First-principles data

According to GW (G0W0 from HSE06), wurtzite-stannite Ag2HgSnSe4 (start: HSE06) has a theoretical VBM–CBM gap of 0.6 eV.

According to HSE06, monoclinic ZnAs2 has a theoretical VBM–CBM gap of 0.9 eV. In the lab, ZnAs2 (P21/c) shows a band gap of 0.92 eV.

At the G0W0 with spin-orbit coupling level, rhombohedral MgHgTe2 (R3m) shows a theoretical VBM–CBM gap of 1.0 eV.

At the HSE06 level, monoclinic GeVF5 (C2/c) shows a theoretical VBM–CBM gap of 3.1 eV.

At the HSE06 level, tetragonal Bi2FeO6 (P42/mnm) shows a theoretical VBM–CBM gap of 0.0 eV.

At the HSE06 level, rhombohedral Y2CSe (R-3m) shows a theoretical VBM–CBM gap of 0.3 eV.

According to r2SCANh, monoclinic Ba2Y2O5 (C2/m) has a theoretical VBM–CBM gap of 4.1 eV.

According to r2SCAN, monoclinic Cu2ZnSiSe2S2 (C2) has a theoretical VBM–CBM gap of 1.2 eV.

At the r2SCAN level, hexagonal Ta5P6 (P63/mcm) (no spin) shows a theoretical VBM–CBM gap of 0.0 eV.

At the HSE06 level, orthorhombic Cu3VO6 (Cmc21) shows a theoretical VBM–CBM gap of 2.2 eV.

At the r2SCAN level, orthorhombic Ho3SbO7 (Cmcm) (remark: 4f levels left out) shows a theoretical VBM–CBM gap of 3.7 eV.

At the r2SCAN level, cubic La4Ir6O19 (I23) (no spin) shows a theoretical VBM–CBM gap of 0.0 eV.

At the HSEsol level, chalcopyrite MgGeAs2 shows a theoretical VBM–CBM gap of 1.6 eV.

At the r2SCANh level, hexagonal Ba3PbSn12O16 (P-6) shows a theoretical VBM–CBM gap of 2.6 eV.

At the r2SCAN level, cubic Mg (Fm-3m) shows a theoretical VBM–CBM gap of 0.0 eV. In experiments on Mg (P63/mmc), the band gap is 0 eV (a metal, no gap).

According to DD-RSH-CAM with spin-orbit coupling, orthorhombic K2CuTaSe4 (Fddd) has a theoretical VBM–CBM gap of 3.8 eV.

According to r2SCANh, monoclinic TlGa15Ge8S8 (C2) has a theoretical VBM–CBM gap of 1.5 eV.

According to r2SCAN+U, MgVO3 (Pnma) has a theoretical VBM–CBM gap of 0.5 eV.

According to r2SCAN+rVV10, orthorhombic Y4BS3 (Cmmm) has a theoretical VBM–CBM gap of 0.0 eV.

At the r2SCAN+rVV10 level, trigonal Sc2S (P-3m1) shows a theoretical VBM–CBM gap of 0.0 eV.

According to HSE06, Sr4BiAsO (I4mm) has a theoretical VBM–CBM gap of 1.7 eV.

According to HSE06, tetragonal LiBiF4 (I41/a) has a theoretical VBM–CBM gap of 6.3 eV.

At the HSE06 level, triclinic Cd3O2(SO4) (P-1) shows a theoretical VBM–CBM gap of 3.2 eV.

At the r2SCAN+rVV10 level, orthorhombic NbRhTe5 (Cmcm) shows a theoretical VBM–CBM gap of 0.0 eV.